Simulation summary

| crystal | symmetry | measured | functional | calculated band-gap energy [eV] |
|---|---|---|---|---|
| chalcopyrite AgAlSe2 | - | band gap = 2.5 eV | r2SCAN+rVV10 | 1.77 |
| Ag2PtMoTe6 | P-6 | - | r2SCAN+rVV10 | 0.00 |
| trigonal Zn11Sn3Ge4Sb2Te10 | #156 | - | HSE06 | 0.00 |
| monoclinic Y2CoVN4 | #14 | - | r²SCAN | 0.28 |